Si3H (space group P-3m1) | rev-vdW-DF2 | lattice constant a: 3.853 Å | unit cell dimension c: 11.26 Å | theoretical density: 1.956 g/cm^3 | mean nearest-neighbor separation: 1.931 Å | mean interlayer d-spacing: 11.26 Å
HfTi2N3 (space group I4/mmm) | PBEsol | lattice constant a: 3.060 Å | unit cell dimension c: 12.99 Å
BN (boron nitride), 2D form | PBE | lattice constant a: 2.511 Å | mean nearest-neighbor separation: 1.450 Å | distance between the outermost atomic planes: 0.000 Å | average distance d_avg from N to the 3 nearest atoms: 1.450 Å
CuAgBr2 (space group R3m) | PBEsol | lattice constant a: 4.067 Å | unit cell dimension c: 21.05 Å | theoretical density: 5.472 g/cm^3 | mean nearest-neighbor separation: 2.477 Å | shortest interatomic distance: 2.420 Å
Co3NiSi8 (space group P-1) | PBEsol | lattice constant a: 3.765 Å | b-axis lattice constant: 6.515 Å | unit cell dimension c: 6.516 Å
CuSe (copper monoselenide) (space group P4/nmm) | PBE+D3(BJ) | lattice constant a: 3.702 Å | unit cell dimension c: 5.225 Å | theoretical density: 6.609 g/cm^3 | mean nearest-neighbor separation: 2.424 Å | mean interlayer d-spacing: 5.225 Å [observed: CuSe (P63/mmc): density = 5.99 g/cm³ (298 K)]
GeSi4 (space group C2/m) | PBE | lattice constant a: 6.772 Å | b-axis lattice constant: 3.912 Å | unit cell dimension c: 16.11 Å
GaAl5As6 (space group P3m1) | PBEsol | lattice constant a: 4.012 Å | unit cell dimension c: 19.78 Å
TiSiO4 (titanium orthosilicate) (space group Imm2) | PBEsol | lattice constant a: 5.613 Å | b-axis lattice constant: 9.609 Å | unit cell dimension c: 9.374 Å | theoretical density: 1.839 g/cm^3 | mean nearest-neighbor separation: 1.668 Å | shortest interatomic distance: 1.620 Å
Li4Co3OF8 (space group Cm) | r2SCAN | lattice constant a: 9.600 Å | b-axis lattice constant: 2.821 Å | unit cell dimension c: 11.29 Å
orthorhombic silver difluoride | r2SCAN+D3(BJ) | lattice constant a: 5.201 Å | b-axis lattice constant: 5.639 Å | unit cell dimension c: 5.572 Å | theoretical density: 5.929 g/cm^3 | mean nearest-neighbor separation: 2.089 Å | mean interlayer d-spacing: 2.786 Å [observed: a = 5.568, b = 5.831, c = 5.101 Å (orthorhombic Pbca, single crystal, single-crystal X-ray diffraction, on the paper's own axes), density = 5.942 g/cm³ (orthorhombic)]
zinc blende cadmium(II) selenide (space group F-43m), In_Cd defect, 1 out of 16 | PBE | lattice constant a: 6.224 Å | ⟨d⟩ from the doped site to its 4 NNs: 2.746 Å | ΔV_atom/V_atom: 1.116 %
GaSb (gallium(III) antimonide) (space group I-4m2), (001) biaxial strain, ε_∥ = +3% | PBEsol | lattice constant a: 4.452 Å | unit cell dimension c: 5.942 Å
Sc2GeSiO7 (space group Cm) | PBEsol (remark: doubtful) | lattice constant a: 6.478 Å
orthorhombic iron ditelluride, Co_Fe defect, doped with 12.5% cobalt | r2SCAN | lattice constant a: 5.259 Å | b-axis lattice constant: 6.242 Å | unit cell dimension c: 3.880 Å | ⟨d⟩ from the doped site to its 6 NNs: 2.577 Å | ΔV_atom/V_atom: 0.392 %
BiSb3Te6 (space group Cm) | PBE+D3(BJ) | lattice constant a: 7.448 Å | b-axis lattice constant: 4.300 Å | unit cell dimension c: 20.13 Å